DFT results

Compound & Space group & Case & Method & Remark & Result & measured \\
\hline
In5P2Sb3 & Imm2 & - & r²SCAN & - & distance from P to its farthest first-shell neighbor 2.625 Å & - \\
tetragonal ScAgTi$_2$O$_6$ & #121 & - & mBJ & - & CBM effective mass 1.75 mₑ & - \\
matlockite PbFCl & - & - & GW (G0W0 from PBE) & - & calculated smallest direct gap 5.435 eV & band gap = 5.2 eV (single crystal, reflection spectroscopy) \\
monoclinic Al$_4$P$_2$AsSb & #8 & - & MACE-MPA-0 (machine-learned potential) & - & Θ$_D$ (elastic) 376.4 K & - \\
cubic ScSn$_3$Ge$_4$ & #221 & - & WC & doubtful & density of electronic states g(E) within roughly 0.2 eV on either side of the Fermi level 0.605 states/eV per atom & - \\
Zn4KSbO3 & P-6m2 & - & MACE-MPA-0 (machine-learned potential) & - & lowest zone-center optical phonon frequency (negative if imaginary) 39.00 cm^-1 & - \\
cubic KSrLaTeO$_6$ & #216 & - & r²SCAN & - & cell volume per atom 15 Å³/atom & - \\
PtPdSe$_2$S$_2$ & - & freestanding sheet & AM05 & - & valence band maximum below the vacuum level 5.2 eV & - \\
orthorhombic Ge$_2$SiN$_4$ & #74 & -2% biaxial strain in the (001) plane & GGA-PBE & - & distance from Ge to its farthest first-shell neighbor 2.021 Å; out-of-plane strain ε$_⊥$ for the (001) orientation 1.619 % & - \\
tetragonal KMgSb & #129 & -4.5% biaxial strain in the (110) plane & DFT-LDA & without LO-TO splitting & highest-frequency Γ mode without LO–TO splitting 282 cm^-1 & - \\
TiRu2Ag & P4/mmm & - & PET-MAD-S 1.6 (machine-learned potential) & - & formation energy per atom 0.0 eV/atom & - \\
monoclinic hafnium zirconate & #14 & - & LAK & doubtful: it includes the strain energy of another functional's geometry & ΔE relative to R$\bar{3}$m -59.72 meV/atom & - \\
monoclinic Zn$_2$HfSnN$_4$ & #7 & +1.5% uniaxial strain along [010] & PET-MAD-S 1.6 (machine-learned potential) & - & cell volume per atom 13 Å³/atom & - \\
trigonal Si$_2$CGe & #156 & - & PBE+D3(BJ) & - & density of electronic states g(E) within roughly 0.4 eV on either side of the Fermi level 0.191 states/eV per atom & - \\
Al4Se3S & P3m1 & -1.5% biaxial strain in the (0001) plane, other dimensions held & PBE+D3(BJ) & - & lowest zone-center optical phonon frequency (negative if imaginary) 24.70 cm^-1 & - \\
rhombohedral germanium(II) sulfide & #160 & -2% uniaxial strain along [0001] & GGA-PBE & - & total energy per atom referenced to zero strain 0.708 meV/atom; longitudinal stress in uniaxial tension (+) or compression (−) -0.559 GPa & - \\
TaSnSe4 & P2/m & - & rev-vdW-DF2 & - & cell volume per atom 26 Å³/atom & - \\
Ti4CN3 & C2/m & - & GGA-PBE & - & formation energy per atom -1.6 eV/atom & - \\
tetragonal Hf$_2$RuNi & #123 & - & MACE-MPA-0 (machine-learned potential) & - & cell volume per atom 17 Å³/atom & - \\
trigonal HgMgS$_2$ & #156 & -1% uniaxial strain along [0001] & SevenNet-l3i5 (machine-learned potential) & - & total energy per atom referenced to zero strain 0.466 meV/atom; longitudinal stress in uniaxial tension (+) or compression (−) -0.590 GPa & - \\
rhombohedral InAlSe$_3$ & #167 & - & MACE-MPA-0 (machine-learned potential) & without LO-TO splitting & highest-frequency Γ mode without LO–TO splitting 259 cm^-1 & - \\
B4 magnesium selenide & - & - & HSEsol & - & calculated smallest direct gap 3.526 eV & MgSe (zinc blende, F-43m): band gap = 4.05 eV (300 K) \\
monoclinic VWSi$_4$ & #12 & +3% uniaxial strain along [010] & r²SCAN & - & density of electronic states g(E) within roughly 0.2 eV on either side of the Fermi level 0.304 states/eV per atom; total energy per atom referenced to zero strain 9.115 meV/atom; longitudinal stress in uniaxial tension (+) or compression (−) 7.477 GPa & - \\
rhombohedral ZnGaPS & #160 & -1.5% biaxial strain in the (0001) plane & WC & - & cell volume per atom 19 Å³/atom & - \\
cubic MgIr$_2$O$_4$ & #227 & - & MACE-MPA-0 (machine-learned potential) & without LO-TO splitting & highest-frequency Γ mode without LO–TO splitting 508 cm^-1 & - \\
orthorhombic Ni$_2$GeSi & #31 & +1% biaxial strain in the (001) plane & GGA-PBEsol & doubtful & total energy per atom referenced to zero strain 1.976 meV/atom & - \\
Hg4Se3Te & Cm & - & Stillinger-Weber (force field) & - & cell volume per atom 29 Å³/atom & - \\
rhombohedral InAl$_3$O$_6$ & #148 & on the lattice of GaAl3O6 & r²SCAN & - & elastic constant C$_{33}$ 416.4 GPa; elastic constant C$_{44}$ 100.4 GPa; Voigt-Reuss-Hill Poisson ratio ν$_{VRH}$ 0.281; aggregate compressional wave velocity V$_P$ 9.305 km/s; isotropic aggregate V$_S$ 5.136 km/s; Θ$_D$ (elastic) 811.5 K & - \\
hexagonal Pt$_3$Ni$_3$GeSi$_2$ & #174 & - & DFT-LDA & - & density of electronic states g(E) within roughly 0.2 eV on either side of the Fermi level 0.260 states/eV per atom & - \\
graphite (carbon) & #194 & +1% biaxial strain in the (0001) plane & GFN1-xTB (tight binding) & - & total energy per atom referenced to zero strain 7.785 meV/atom; mean in-plane stress (negative in compression) 14.33 GPa & - \\
trigonal Cu$_7$GeSi & #156 & on the lattice of Co7GeSi & WC & - & density of electronic states g(E) within roughly 0.2 eV on either side of the Fermi level 0.232 states/eV per atom & - \\
SrHfNi2Sb2 & R3m & uniaxial strain ε = +1% along [1-100] & SevenNet-0 (machine-learned potential) & - & cell volume per atom 23 Å³/atom & - \\